Computed values

At the GGA-PBEsol level, Ba$_2$Ag$_4$CuGe$_3$ [P$\bar{4}$m2, tetragonal] shows a volume of 22 Å³/atom.
At the PET-OMat-S (machine-learned potential) level, Ti6Co5Ir [Immm] (+1% uniaxial strain along [010]) shows a volume of 14 Å³/atom.
According to r²SCAN, CrPt [Pmma] (-2% biaxial strain in the (001) plane) has a volume of 14 Å³/atom.
According to GFN1-xTB (tight binding), Ga$_6$AlInAs$_7$Sb [Cm, monoclinic] (-1.5% axial strain in the [001] direction) has a volume of 24 Å³/atom.
At the GGA-PBEsol level, TaFe$_6$Ga [P4/mmm, tetragonal] (-1.5% axial strain in the [001] direction) shows a volume of 12 Å³/atom.
At the rVV10 level, Sn2ZnS3 [I4/mmm] shows a volume of 24 Å³/atom.
According to PET-OMat-S (machine-learned potential), CoPt$_2$Ni$_5$ [Cmmm, orthorhombic] has a volume of 12 Å³/atom.
At the BLYP level, ecandrewsite (ZnTiO$_3$) shows a volume of 11 Å³/atom.
At the HSE level, Fr$_2$TeCl$_6$ [Fm$\bar{3}$m, cubic] (biaxially strained by +0.8% in the (110) plane) shows a volume of 36 Å³/atom.
According to GGA-PBEsol, ZrRhGa [Pnma] has a volume of 17 Å³/atom.
According to r²SCAN, VFe$_5$S$_8$ [Pm, monoclinic] has a volume of 16 Å³/atom.
Experiment gives unstrained Ta3O8 (Pmma) a volume of 13.02 Å³/atom (diffraction). According to GGA-PBEsol, Ta3O8 [Pmma] (+0.75% uniaxial strain along [010]) has a volume of 14 Å³/atom.
When C8H4N2S2 (P21/c) at ambient pressure is measured, the volume is 11.69 Å³/atom (153 K, diffraction). According to r2SCAN+D3(BJ), C8H4N2S2 [P21/c] (at 6 GPa) has a volume of 9 Å³/atom.
According to GGA-PBEsol, Cu$_3$Ga$_3$SiSe$_8$ [P$\bar{4}$, tetragonal] has a volume of 22 Å³/atom.
According to HSE, Ag$_7$In$_3$ [C2/m, monoclinic] has a volume of 19 Å³/atom.
According to MACE-MPA-0 (machine-learned potential), Rh$_6$Pt [C2/m, monoclinic] has a volume of 14 Å³/atom.
At the HSE level, Cs$_2$NiTeO$_6$ [P$\bar{3}$m1, trigonal] (under 16 GPa) shows a volume of 14 Å³/atom.
At the GGA-PBEsol level, CaLaGeSn [Amm2, orthorhombic] shows a volume of 28 Å³/atom.
At the GGA-PBEsol level, ZrPd$_8$ [I4/mmm, tetragonal] (under 4 GPa) shows a volume of 15 Å³/atom.
According to PET-OMAD-S (machine-learned potential), HgSnSTe [P4/mmm, tetragonal] (under 2 GPa) has a volume of 25 Å³/atom.
At the r²SCAN level, AgCuZnSnSe4 [C2] (C2 order) shows a volume of 25 Å³/atom.
At the GGA-PBEsol level, CuC$_2$N$_3$ [Pnma, orthorhombic] (under 4 GPa) shows a volume of 11 Å³/atom.
According to GGA-PBEsol, Tl$_2$VSCl$_5$ [I4mm, tetragonal] (biaxially strained by +1% in the (001) plane) has a volume of 24 Å³/atom.
According to GGA-PBEsol, mu-Nb$_6$Co$_7$ [R$\bar{3}$m, rhombohedral] has a volume of 13 Å³/atom.